Simulation summary

Ni9AuSn2 (P-3m1) | DFT (PBEsol) | lattice constant a 4.116 angstrom | lattice parameter c 10.10 angstrom | crystal density 10.79 g cm⁻³ | average nearest-neighbor distance ⟨dNN⟩ 2.506 angstrom
C4 O1 Zr5 (Immm, #71) | r2SCAN meta-GGA | lattice constant a 3.320 angstrom | b 4.673 angstrom | lattice parameter c 16.65 angstrom | crystal density 6.688 g cm⁻³ | average nearest-neighbor distance ⟨dNN⟩ 2.293 angstrom
Fe1 Mn1 Ni4 Pt2 (Pmm2, #25) | DFT (PBEsol) | lattice constant a 3.623 angstrom | b 3.667 angstrom | lattice parameter c 7.269 angstrom | crystal density 12.65 g cm⁻³ | average nearest-neighbor distance ⟨dNN⟩ 2.523 angstrom | d_min(Ni–first shell) 2.486 angstrom
Cu4 Ga1 Y5 (P4/mmm, #123) | r2SCAN meta-GGA | lattice constant a 3.483 angstrom | lattice parameter c 17.46 angstrom | crystal density 6.023 g cm⁻³ | average nearest-neighbor distance ⟨dNN⟩ 3.009 angstrom | d_min(Y–first shell) 2.998 angstrom | longest Y bond length in the first coordination shell 3.680 angstrom
beta-GaS (P63/mmc), at 2 GPa | HSE06+D3 | lattice constant a 3.554 angstrom | lattice parameter c 15.10 angstrom | crystal density 4.093 g cm⁻³ | average nearest-neighbor distance ⟨dNN⟩ 2.313 angstrom | d_min(S–first shell) 2.313 angstrom | longest S bond length in the first coordination shell 2.313 angstrom; vs observed: GaS (GaS type, P63/mmc) at ambient pressure: a = 3.585 Å; GaS (P63/mmc) at ambient pressure: density = 3.86 g/cm³ (298 K)
manganese(II) selenide (P63/mmc, #194), parallel magnetic moments | DFT (PBEsol) | lattice constant a 3.756 angstrom | lattice parameter c 5.661 angstrom | crystal density 6.431 g cm⁻³ | average nearest-neighbor distance ⟨dNN⟩ 2.589 angstrom; vs observed: MnSe (Fm-3m): density = 5.59 g/cm³
C52H46O4 (P-1, #2), at p = 2 GPa | rVV10 | lattice constant a 8.375 angstrom | b 8.896 angstrom | lattice parameter c 11.41 angstrom | crystal density 1.453 g cm⁻³ | average nearest-neighbor distance ⟨dNN⟩ 1.135 angstrom | d_min(H–first shell) 0.998 angstrom; vs observed: C52H46O4 (P-1): a = 8.924, b = 9.155, c = 11.963 Å (single crystal, 100 K, single-crystal X-ray diffraction, on the paper's own axes)
indium (I4/mmm, #139), uniaxial strain ∥ [001]: +3% | r2SCAN meta-GGA | lattice constant a 3.211 angstrom | lattice parameter c 5.162 angstrom | crystal density 7.162 g cm⁻³ | average nearest-neighbor distance ⟨dNN⟩ 3.211 angstrom | d_min(In–first shell) 3.211 angstrom | longest In bond length in the first coordination shell 3.438 angstrom; vs observed: unstrained In (I4/mmm): density = 7.289 g/cm³ (293 K); unstrained In (tetragonal, I4/mmm): a = 3.252, c = 4.946 Å (299 K)
Pd1 Ru1 Sc2 (Fm-3m, #225) | r2SCAN meta-GGA | lattice constant a 6.476 angstrom | crystal density 7.273 g cm⁻³ | average nearest-neighbor distance ⟨dNN⟩ 2.804 angstrom
TiSn2Pt2Se10 (P3m1), +2.4% uniaxial strain along [1-100] | r²SCAN+rVV10 | lattice constant a 3.804 angstrom | lattice parameter c 28.69 angstrom | crystal density 6.868 g cm⁻³ | average nearest-neighbor distance ⟨dNN⟩ 2.604 angstrom | d_min(Sn–first shell) 2.691 angstrom | longest Sn bond length in the first coordination shell 2.725 angstrom
As2 Ir1 Mn1 Sr1 (F222, #22), uniaxial strain ∥ [001]: -0.8% | DFT (PBEsol) | lattice constant a 5.610 angstrom | b 5.613 angstrom | lattice parameter c 12.18 angstrom | crystal density 8.389 g cm⁻³ | average nearest-neighbor distance ⟨dNN⟩ 2.597 angstrom | d_min(Ir–first shell) 2.435 angstrom
Cu1 La3 N3 (P4/mmm, #123) | r2SCAN meta-GGA | lattice constant a 3.773 angstrom | lattice parameter c 8.723 angstrom | crystal density 6.985 g cm⁻³ | average nearest-neighbor distance ⟨dNN⟩ 2.239 angstrom
Fe5 Ni1 Pd1 Pt1 (Amm2, #38), -0.5% (001) biaxial strain | DFT (PBEsol) | lattice constant a 3.644 angstrom | b 7.359 angstrom | lattice parameter c 7.266 angstrom | crystal density 10.90 g cm⁻³ | average nearest-neighbor distance ⟨dNN⟩ 2.564 angstrom | d_min(Pt–first shell) 2.561 angstrom
Na2SiMoN4 (I-4), +4.5% biaxial strain in the (001) plane | HSE06 hybrid DFT | lattice constant a 5.401 angstrom | lattice parameter c 7.717 angstrom | crystal density 3.335 g cm⁻³ | average nearest-neighbor distance ⟨dNN⟩ 1.972 angstrom | d_min(Mo–first shell) 1.841 angstrom | longest Mo bond length in the first coordination shell 1.841 angstrom
ordered Fe3Al0.75Ga0.25 (Imm2, #44), FM ordering | DFT (PBEsol) | lattice constant a 5.105 angstrom | b 8.232 angstrom | lattice parameter c 8.840 angstrom | crystal density 7.339 g cm⁻³ | average nearest-neighbor distance ⟨dNN⟩ 2.470 angstrom
C1 In2 O1 (R-3m, #166), +1.6% (0001) biaxial strain | r2SCAN meta-GGA | lattice constant a 3.533 angstrom | lattice parameter c 33.67 angstrom | crystal density 7.055 g cm⁻³ | average nearest-neighbor distance ⟨dNN⟩ 2.249 angstrom | d_min(In–first shell) 2.173 angstrom | longest In bond length in the first coordination shell 2.521 angstrom
In3AlP4 (R-3m), +3% uniaxial strain along [0001] | r2SCAN meta-GGA | lattice constant a 3.775 angstrom | lattice parameter c 38.51 angstrom | crystal density 5.191 g cm⁻³ | average nearest-neighbor distance ⟨dNN⟩ 2.679 angstrom | d_min(P–first shell) 2.580 angstrom | longest P bond length in the first coordination shell 2.776 angstrom
tungsten diarsenide (Cmc21, #36), uniaxial strain ∥ [001]: -1% | r2SCAN meta-GGA | lattice constant a 3.312 angstrom | b 11.75 angstrom | lattice parameter c 5.254 angstrom | crystal density 10.84 g cm⁻³ | average nearest-neighbor distance ⟨dNN⟩ 2.460 angstrom | d_min(As–first shell) 2.393 angstrom
Al3PAsSb (P3m1) | DFT (PBEsol) | lattice constant a 4.077 angstrom | lattice parameter c 10.03 angstrom | crystal density 3.551 g cm⁻³ | average nearest-neighbor distance ⟨dNN⟩ 2.454 angstrom
Nb2Au3 (I4/mmm) | r2SCAN meta-GGA | lattice constant a 2.902 angstrom | lattice parameter c 20.69 angstrom | crystal density 14.80 g cm⁻³ | average nearest-neighbor distance ⟨dNN⟩ 2.879 angstrom
Ba3 O9 Ti2 Zr1 (Amm2, #38), at p = 3 GPa | r2SCAN meta-GGA | lattice constant a 4.066 angstrom | b 5.709 angstrom | lattice parameter c 17.12 angstrom | crystal density 6.207 g cm⁻³ | average nearest-neighbor distance ⟨dNN⟩ 2.148 angstrom | d_min(Zr–first shell) 2.033 angstrom
As3 Bi3 Nb4 Ta2 (Cm, #8) | r2SCAN meta-GGA | lattice constant a 12.89 angstrom | b 3.608 angstrom | lattice parameter c 10.89 angstrom | crystal density 10.84 g cm⁻³ | average nearest-neighbor distance ⟨dNN⟩ 2.684 angstrom | interaxial angle β in the conventional cell 106.4 degrees
Ge2 S1 Se5 Sn1 (Cm, #8), +2.4% (001) biaxial strain | HSE06+D3 | lattice constant a 6.445 angstrom | b 11.13 angstrom | lattice parameter c 6.174 angstrom | crystal density 5.180 g cm⁻³ | average nearest-neighbor distance ⟨dNN⟩ 2.530 angstrom | d_min(Se–first shell) 2.551 angstrom
Al1 Co2 Cu5 (R-3m, #166), uniaxial strain ∥ [0001]: +1.5% | DFT (PBEsol) | lattice constant a 2.530 angstrom | lattice parameter c 50.22 angstrom | crystal density 8.277 g cm⁻³ | average nearest-neighbor distance ⟨dNN⟩ 2.525 angstrom | d_min(Cu–first shell) 2.521 angstrom | longest Cu bond length in the first coordination shell 2.604 angstrom
Pb5 S2 Se1 Te2 (I4mm, #107), at p = 2 GPa | HSE06 hybrid DFT | lattice constant a 4.358 angstrom | lattice parameter c 31.12 angstrom | crystal density 8.059 g cm⁻³ | average nearest-neighbor distance ⟨dNN⟩ 2.930 angstrom | d_min(Pb–first shell) 2.795 angstrom | longest Pb bond length in the first coordination shell 3.476 angstrom
Pb5 Sr1 Te6 (C2/m, #12), -1.5% (001) biaxial strain | HSE06 hybrid DFT | lattice constant a 7.906 angstrom | b 13.70 angstrom | lattice parameter c 8.124 angstrom | crystal density 7.540 g cm⁻³ | average nearest-neighbor distance ⟨dNN⟩ 3.241 angstrom | d_min(Sr–first shell) 3.291 angstrom
Se4 V3 (P-1, #2) | DFT (PBEsol) | lattice constant a 3.321 angstrom | b 6.068 angstrom | lattice parameter c 6.755 angstrom | crystal density 6.534 g cm⁻³ | average nearest-neighbor distance ⟨dNN⟩ 2.454 angstrom | d_min(V–first shell) 2.411 angstrom
Br3 I3 K2 S1 (Fmm2, #42) | HSE06 hybrid DFT | lattice constant a 10.71 angstrom | b 10.99 angstrom | lattice parameter c 10.96 angstrom | crystal density 3.762 g cm⁻³ | average nearest-neighbor distance ⟨dNN⟩ 2.850 angstrom | d_min(I–first shell) 2.645 angstrom
Fe2 Ge1 Mn4 Si1 (P-4m2, #115), -3.6% (001) biaxial strain | DFT (PBEsol) (remark: doubtful) | lattice constant a 3.804 angstrom | lattice parameter c 5.848 angstrom | crystal density 8.482 g cm⁻³ | average nearest-neighbor distance ⟨dNN⟩ 2.388 angstrom | d_min(Mn–first shell) 2.377 angstrom | longest Mn bond length in the first coordination shell 2.993 angstrom
Fe2C (I4/mcm), at 12 GPa | DFT (PBEsol) | lattice constant a 4.705 angstrom | lattice parameter c 4.380 angstrom | crystal density 8.474 g cm⁻³ | average nearest-neighbor distance ⟨dNN⟩ 2.051 angstrom | d_min(C–first shell) 2.051 angstrom | longest C bond length in the first coordination shell 2.190 angstrom; vs observed: Fe2C (phase not stated) at ambient pressure: density = 7.16 g/cm³ (X-ray density)
yttrium(III) sulfide (Fddd, #70), -2% (001) biaxial strain | r2SCAN meta-GGA | lattice constant a 7.795 angstrom | b 10.88 angstrom | lattice parameter c 23.87 angstrom | crystal density 3.597 g cm⁻³ | average nearest-neighbor distance ⟨dNN⟩ 2.706 angstrom | d_min(Y–first shell) 2.694 angstrom; vs observed: unstrained Y2S3 (monoclinic, P21/m): density = 3.87 g/cm³ (theoretical density)
B3 Mn2 (Cmcm, #63), spin-restricted | DFT (PBEsol) | lattice constant a 2.783 angstrom | b 17.79 angstrom | lattice parameter c 2.991 angstrom | crystal density 6.381 g cm⁻³ | average nearest-neighbor distance ⟨dNN⟩ 1.890 angstrom